Computed values

We ran r²SCAN on ZrH3 [Pm-3n] and found that its formation energy is -0.4 eV per atom.
When CsPaN2 (cesium protactinium nitride) [I-42d] is calculated with r²SCAN, the formation energy is -1.1 eV per atom.
We ran r²SCAN on CaCdHf2O6 (calcium cadmium hafnium oxide) [Pmc21] and found that its formation energy is -3.2 eV per atom.
We ran r²SCAN on MnTiN2 (manganese titanium nitride) [P4/mmm] and found that its formation energy is -1.3 eV per atom.
We ran r²SCAN on CaCu2O4 [I41/a] and found that its formation energy is -1.5 eV per atom.
When CrB2 (chromium diboride) [R-3m] is calculated with r²SCAN, the formation energy is -0.3 eV per atom. As measured, CrB2 (C32, hexagonal, P6/mmm) has a formation enthalpy of -31 kcal/mol.
When HfTa3Ni3Al5 intermetallic [Cm] is calculated with r²SCAN, the formation energy is -0.5 eV per atom.
We ran r2SCAN+rVV10 on Nb3N2 [Immm] and found that its formation energy is -1.1 eV per atom.
We ran GGA-PBEsol on tetragonal strontium titanate [I4/mcm] and found that its formation energy is -3.3 eV per atom. In the lab, SrTiO3 (Pm-3m) shows a formation enthalpy of -1671 kJ/mol (298 K, Kubaschewski's thermochemical tables).
When HfNi2Si2 (hafnium nickel silicide) [I4/mmm] is calculated with GGA-PBEsol, the formation energy is -0.8 eV per atom.
When Ta2VCr3 intermetallic [P63/mmc] is calculated with r²SCAN, the formation energy is 0.0 eV per atom.
We ran vdW-DF-cx on Ti2N2S [P-3m1] (NSP calculation) and found that its formation energy is -1.5 eV per atom.
We ran r²SCAN on A15 W3Si [Pm-3n] and found that its formation energy is -0.1 eV per atom.
We ran r²SCAN on Ge (germanium) and found that its formation energy is 0.0 eV per atom.
We ran r²SCAN on SrGa12O19 (strontium hexagallate) [P63/mmc] and found that its formation energy is -2.2 eV per atom.
We ran r²SCAN on ZrSi2N4 [R-3m] and found that its formation energy is -1.2 eV per atom.
We ran r²SCAN on LiGe2N3 [Cmc21] and found that its formation energy is -0.4 eV per atom.
We ran r²SCAN on Sc4Cu2O (scandium copper oxide) [I4/mmm] and found that its formation energy is -1.0 eV per atom.
When ScTi3V4W4B8C4 [Amm2] is calculated with GGA-PBEsol, the formation energy is -0.7 eV per atom.
When YCuSn intermetallic [P63/mmc] is calculated with r2SCAN+rVV10, the formation energy is -0.7 eV per atom.
We ran r²SCAN on AlBeCuSi2S7 [P61] and found that its formation energy is -0.8 eV per atom.
When NH4NaLi2Lu3Be2F17 [P31c] is calculated with r²SCAN, the formation energy is -3.2 eV per atom.
When Ti4Ga2N (titanium gallium nitride) [P4/mmm] is calculated with r²SCAN, the formation energy is -0.9 eV per atom.
When Sn3Zn4CdHg3PbO16 [P1] is calculated with r²SCAN, the formation energy is -1.3 eV per atom.
When AlTa2Ti2C3 MAX phase is calculated with r²SCAN, the formation energy is -0.8 eV per atom.
We ran r²SCAN on Al4PtIrNi8Ti2 [P4/mmm] and found that its formation energy is -0.6 eV per atom.
We ran r²SCAN on Hf2TaN (hafnium tantalum nitride) [R-3m] and found that its formation energy is -0.9 eV per atom.
When Al30Nb3Ta2Zr4Hf [I4mm] is calculated with GGA-PBEsol, the formation energy is -0.4 eV per atom.
We ran r²SCAN on Ta4CN3 [P-6m2] and found that its formation energy is -1.1 eV per atom.
We ran r²SCAN on V2ReC (vanadium rhenium carbide) [P63/mmc] and found that its formation energy is -0.4 eV per atom.
We ran r²SCAN on Pa2Si (protactinium silicide) [P6222] and found that its formation energy is -0.4 eV per atom.
We ran r²SCAN on Gd3ZrO (gadolinium zirconium oxide) [Pm-3m] and found that its formation energy is -1.1 eV per atom.